First-principles data

At the r²SCAN level, a cadmium-for-indium substitution (site 3 of 3) in NiIn$_{6}$ (P4/mmm) (1/24 substitution) shows a near-Fermi-level density of states (DOS, window half-width ≈ 0.4 eV) of 0.478 states/eV per atom.

According to r²SCAN, La$_{2}$Rh$_{3}$Ni (R-3m) has a near-Fermi-level density of states (DOS, window half-width ≈ 0.4 eV) of 0.594 states/eV per atom.

At the r²SCAN level, a neutral vacant iridium site (next to 4 Ir and 8 Rh) in Ir$_{3}$Rh$_{2}$ (I4/mmm) (25 atoms per supercell) shows a near-Fermi-level density of states (DOS, window half-width ≈ 0.4 eV) of 1.029 states/eV per atom.

At the r²SCAN level, a neutral vacant palladium site in Pd$_{3}$In (P6$_{3}$/mmc) (24 atoms per supercell) shows a near-Fermi-level density of states (DOS, window half-width ≈ 0.4 eV) of 0.627 states/eV per atom.

According to EV93, TiFe$_{2}$Ir (F-43m) has a near-Fermi-level density of states (DOS, window half-width ≈ 0.4 eV) of 0.477 states/eV per atom, an electron spin polarization in an energy window around E$_{F}$ of -17.60 % and a max. atomic spin moment m$_{s}$ of 2.906 μ_B.

At the r²SCAN+rVV10 level, the neutral lanthanum self-interstitial in La$_{2}$Ru$_{3}$CoGa$_{4}$ (P-4m2) (30 atoms per supercell) shows a near-Fermi-level density of states (DOS, window half-width ≈ 0.4 eV) of 0.553 states/eV per atom, an electron spin polarization in an energy window around E$_{F}$ of -8.51 %, a total spin magnetic moment of the cell of 3.315 μ_B and a max. atomic spin moment m$_{s}$ of 1.586 μ_B.

According to r²SCAN, Nb$_{3}$MoIr$_{6}$Co$_{6}$ (Imm2) has a near-Fermi-level density of states (DOS, window half-width ≈ 0.4 eV) of 0.765 states/eV per atom, an electron spin polarization in an energy window around E$_{F}$ of -31.81 %, a max. atomic spin moment m$_{s}$ of 1.394 μ_B and a mixing energy relative to Mo$_{2}$Ir$_{3}$Co$_{3}$ and Nb$_{2}$Ir$_{3}$Co$_{3}$ in the P-6m2 structure of 4.238 meV per atom.

At the PBEsol level, a neutral Sr-on-Ba antisite in BaSrPd2Zn2 (P-3m1) (24-atom cell) shows a near-Fermi-level density of states (DOS, window half-width ≈ 0.4 eV) of 0.411 states/eV per atom.

According to LDA, a neutral vacant nitrogen site (site 1 of 3) in Ti$_{7}$CN$_{6}$ (C2/m) (42 atoms per supercell) has a near-Fermi-level density of states (DOS, window half-width ≈ 0.4 eV) of 0.399 states/eV per atom.

According to r²SCAN, a neutral interstitial copper atom in AgF$_{3}$ (Im-3) (32 atoms per supercell) has a near-Fermi-level density of states (DOS, window half-width ≈ 0.4 eV) of 0.223 states/eV per atom.

At the r²SCAN level, a lanthanum-for-barium substitution in Ba$_{2}$Pd$_{3}$AuIn$_{4}$ (C222) (1/6 substitution) shows a near-Fermi-level density of states (DOS, window half-width ≈ 0.4 eV) of 0.562 states/eV per atom.

At the r²SCAN+SOC level, a neutral vacant tantalum site in Ti$_{2}$WTa$_{2}$C$_{5}$ (R-3m) (40 atoms per supercell) shows a near-Fermi-level density of states (DOS, window half-width ≈ 0.4 eV) of 0.247 states/eV per atom.

At the HSE06 level, a scandium-for-zirconium substitution in Ti$_{2}$ZrMoC$_{4}$ (R3m) (1/4 substitution) shows a near-Fermi-level density of states (DOS, window half-width ≈ 0.4 eV) of 0.171 states/eV per atom.

According to r²SCAN+D3(BJ)-ATM, RhZn$_{7}$ (Fm-3m) has a near-Fermi-level density of states (DOS, window half-width ≈ 0.4 eV) of 0.323 states/eV per atom.

According to PBEsol, neutral antisite tin on the antimony sublattice in Ag$_{2}$SnSbTe$_{4}$ (P2/m) (32 atoms per supercell) has a near-Fermi-level density of states (DOS, window half-width ≈ 0.4 eV) of 0.350 states/eV per atom.

According to r²SCAN, a tin-for-gallium substitution in AuCu3-type ScGa$_{3}$ (1/24 substitution) (remark: doubtful) has a near-Fermi-level density of states (DOS, window half-width ≈ 0.4 eV) of 0.329 states/eV per atom.

According to PBEsol, Y$_{2}$Pd$_{3}$RhGe$_{4}$ (C222) (remark: doubtful: it relaxed to a cell whose proportions differ from the given one's by over 8%) has a near-Fermi-level density of states (DOS, window half-width ≈ 0.4 eV) of 0.488 states/eV per atom.

According to r²SCAN+SOC, a silver-for-titanium substitution (site 2 of 3) in HfTi$_{6}$SiC$_{4}$ (P-6m2) (1/24 substitution) has a near-Fermi-level density of states (DOS, window half-width ≈ 0.4 eV) of 0.431 states/eV per atom.

At the HSE12s level, a neutral vacant indium site in In$_{2}$Se (P6$_{3}$/mmc) (24 atoms per supercell) shows a near-Fermi-level density of states (DOS, window half-width ≈ 0.4 eV) of 0.188 states/eV per atom.

At the AM05 level, ZrTi$_{3}$V$_{2}$Si$_{6}$ (Pm) shows a near-Fermi-level density of states (DOS, window half-width ≈ 0.4 eV) of 0.662 states/eV per atom.

According to PBEsol, a lead-for-tantalum substitution in HfZrTaSi$_{6}$ (P2) (1/4 substitution) has a near-Fermi-level density of states (DOS, window half-width ≈ 0.4 eV) of 0.320 states/eV per atom.

At the LDA level, Ti$_{6}$IrPd (Pm-3) shows a near-Fermi-level density of states (DOS, window half-width ≈ 0.4 eV) of 1.400 states/eV per atom.

At the HSEsol level, Ti substituting for Hf in Hf4AlP (I422) (1 in 16) shows a near-Fermi-level density of states (DOS, window half-width ≈ 0.4 eV) of 0.321 states/eV per atom.

According to BEEF-vdW, Be substituting for Cu (4-fold site) in Cu4O3 (I41/amd) (12.5% Be) has a near-Fermi-level density of states (DOS, window half-width ≈ 0.4 eV) of 0.334 states/eV per atom, an electron spin polarization in an energy window around E$_{F}$ of -6.80 %, a total spin magnetic moment of the cell of 2.224 μ_B and a max. atomic spin moment m$_{s}$ of 0.452 μ_B.

At the PBEsol level, neutral antisite aluminum on the lanthanum sublattice in LaY$_{2}$AlC (P4/mmm) (40 atoms per supercell) shows a near-Fermi-level density of states (DOS, window half-width ≈ 0.4 eV) of 0.586 states/eV per atom.

According to MS0, a tin-for-selenium substitution (site 4 of 4) in NbSe$_{2}$ (P-6m2) (1/24 substitution) has a near-Fermi-level density of states (DOS, window half-width ≈ 0.4 eV) of 0.676 states/eV per atom.

At the HSE12 level, a neutral vacant copper site (site 2 of 2) in Ti$_{4}$AgCu$_{3}$Al$_{4}$ (Amm2) (36 atoms per supercell) shows a near-Fermi-level density of states (DOS, window half-width ≈ 0.4 eV) of 0.328 states/eV per atom, an electron spin polarization in an energy window around E$_{F}$ of 0.02 %, a total spin magnetic moment of the cell of 18.46 μ_B and a max. atomic spin moment m$_{s}$ of 1.387 μ_B.

At the optPBE-vdW level, a lead-for-tin substitution (next to 4 Sn and 2 Te) in Sn$_{3}$Te (P4/mmm) (1/24 substitution) shows a near-Fermi-level density of states (DOS, window half-width ≈ 0.4 eV) of 0.451 states/eV per atom.

According to PBEsol, neutral antisite phosphorus on the bismuth sublattice in La$_{2}$Sc$_{2}$Bi$_{2}$P (I4/mmm) (35 atoms per supercell) has a near-Fermi-level density of states (DOS, window half-width ≈ 0.4 eV) of 0.892 states/eV per atom.

According to HSE06, D019 Fe$_{3}$Ga has a near-Fermi-level density of states (DOS, window half-width ≈ 0.4 eV) of 0.370 states/eV per atom, an electron spin polarization in an energy window around E$_{F}$ of -36.85 % and a max. atomic spin moment m$_{s}$ of 2.991 μ_B. Experimentally, Fe3Ga (Fm-3m) has an ordered moment of 1.7 μB (for Fe).

According to HISS, YZr2Pd9 (P4/mmm) has a near-Fermi-level density of states (DOS, window half-width ≈ 0.4 eV) of 0.101 states/eV per atom.

According to r²SCAN, an aluminum-for-zinc substitution in Hf$_{4}$ZnInN$_{2}$ (P-6m2) (1/4 substitution) has a near-Fermi-level density of states (DOS, window half-width ≈ 0.4 eV) of 0.313 states/eV per atom.